DFT results

SrHfO3 (Cmcm), -1% uniaxial strain along [100]
functional: r2SCAN
computed lowest direct bandgap: 3.876 eV
experiment: SrHfO3 (Pnma): band gap 6.1 eV (film, spectroscopic ellipsometry)

Ag2 Cd1 Ge1 S3 Te1 (Pm)
functional: HSE06
energy relative to the Cm ordering: 1.237 meV atom⁻¹